Computed values

Calculations on AgAsO₂ (#4) with HSE06 yield a theoretical band gap of 3.55 eV.
With r2SCAN, we obtain for a cubic antiperovskite Na₃OCl(100) slab a surface energy of 0.42 J/m².
Calculations on a Hg₂Cd₂ZnTe₅(001) slab (#119) with r²SCAN+rVV10 yield a surface energy of 0.23 J/m².
Calculations on MgHfO₃ (#161) (start: r²SCAN) with GW (G₀W₀@r²SCAN) yield a theoretical band gap of 7.75 eV.
With r2SCAN, we obtain for SrFe₂Si₂ (#139) a formation energy of -0.26 eV per atom.
With r2SCAN, we obtain for a Li₄LaP₂(0001) slab (#166) a surface energy of 0.57 J/m².
With r²SCAN+rVV10, we obtain for the (210) surface of Gd2Rh2Hg (P4/mbm) a surface energy of 1.49 J/m².
With r2SCAN, we obtain for LiBaPO₄ (#173) a magnetic moment of 0.00 μB per atom.
With r2SCAN, we obtain for TaMn (#221) a density of 13.87 g/cm³, an energy above competing phases of -50 meV/atom, a cohesive energy of 5.72 eV/atom and a states at Fermi level of 0.22 per eV per atom.
Calculations on Sr₃Cu₂Sc₂O₅S₂ (#139) with the RPA on formation and cohesion (on r²SCAN's orbitals) yield a cohesive energy by the RPA of 5.31 eV per atom and a formation energy by the RPA of -2.69 eV per atom.
Calculations on InSb₂Se₃ (#164) with r²SCAN+rVV10 (remark: without spin-orbit coupling) yield a theoretical band gap of 0.00 eV.
With diffusion Monte Carlo on cohesion (with LDA's fixed nodes, against r²SCAN), we obtain for Ca4N2ClF (R-3m) a correction by diffusion Monte Carlo to the cohesive energy of -0.19 eV per atom.
With r2SCAN, we obtain for CaAg₂O₄ (#88) a bulk modulus of 111 GPa.
With r2SCAN, we obtain for WTc₂Si (#225) a bulk modulus of 304 GPa.
With r2SCAN, we obtain for the (12-2) surface of MnFe4Ga (P-1) a surface energy of 2.04 J/m².
With r2SCAN, we obtain for Sr₃Al₂O₆ (#15) a magnetic moment of 0.00 μB per atom.
With r2SCAN, we obtain for an YAu₃Ga₂(210) slab (#62) a work function of 4.45 eV.
With r2SCAN, we obtain for CrVS₃ (#148) a magnetic moment of 0.40 μB per atom.
With r²SCAN+U+rVV10, we obtain for Li₂Cu₅Si₄O₁₄ (#2) a volume of 10.6 Å³ per atom. Experiment gives it a volume of 10.82 Å³/atom (diffraction).
Calculations on Al₂Te₃ (#9) with r2SCAN yield a density of 4.43 g/cm³, an energy above competing phases of 15 meV/atom and a cohesive energy of 3.35 eV/atom. In the lab, Al2Te3 (hexagonal, P63mc) shows a density of 4.5 g/cm³. In the lab, Al2Te3 (phase not stated) shows a cohesive energy of 3.36 eV per atom (heats of formation).
With the RPA on the spins' coupling (on r²SCAN+U's orbitals), we obtain for Sr2VO(PO4)2 (Cc) (remark: too small to rank the orders) a lead of parallel spins by the RPA of 0.0 meV per magnetic atom.
Calculations on zinc-blende CdS (F-43m) with the RPA on the bulk modulus (on r²SCAN's orbitals) yield a bulk modulus by the RPA of 66 GPa. In the lab, CdS (P63mc) shows a bulk modulus of 61.5 GPa.
Calculations on B19 AuCd with r2SCAN yield a density of 13.65 g/cm³, an energy above competing phases of -2 meV/atom, a cohesive energy of 2.46 eV/atom and a states at Fermi level of 0.25 per eV per atom. Measurements on AuCd (trigonal, P31m) find a density of 14.02 g/cm³ (298 K, X-ray density, X-ray diffraction).
With r²SCAN+U, we obtain for MnSeO₄ (#63) a density of 4.14 g/cm³ and an energy above competing phases of 60 meV/atom. In experiments on it, the density is 4.175 g/cm³ (α, NiSO4 type, X-ray density).
Calculations on the (321) surface of Pt12Si5 (I4/m) with r2SCAN (remark: perhaps lowered by a distortion) yield a surface energy of 1.41 J/m².
Calculations on Zr₂MoO₆ (#12) with r2SCAN yield a magnetic moment of 0.00 μB per atom.
Calculations on Co₂InGe (#225) with r2SCAN yield a largest atomic moment of 0.96 μB, a magnetisation of 0.36 T, a size of the spin polarisation at Fermi level of 9 % and a lead of parallel spins over the best other order of 49 meV per magnetic atom.
Calculations on the (101) surface of CeCr2Si2C (P4/mmm) with r2SCAN yield a work function of 4.32 eV.
Calculations on Ca2FePdO6 (P21/c) with r2SCAN yield a bulk modulus of 172 GPa.
With r2SCAN, we obtain for an In₂GeS(110) slab (#122) an ionization energy of 5.00 eV.
With r2SCAN, we obtain for Ti₃Al₂O (#213) a bulk modulus of 158 GPa.
With r²SCAN+DMFT at 600 K with a fixed double counting, paramagnetic, we obtain for VWC (#156) (double counting: fixed, bands: r2scan, kelvin: 600) a paramagnet's gap by DMFT of 0.0 eV, a mass enhancement by DMFT of 1.10, a lasting local moment by DMFT of 0.10 μB and an instantaneous local moment by DMFT of 1.744 μB.